C7H6AuCl3N2 (Cc): theory against experiment

Volume: calculated: r2SCAN+rVV10 13.27 Å³/atom | measured: 13.39 Å³/atom (110 K, diffraction)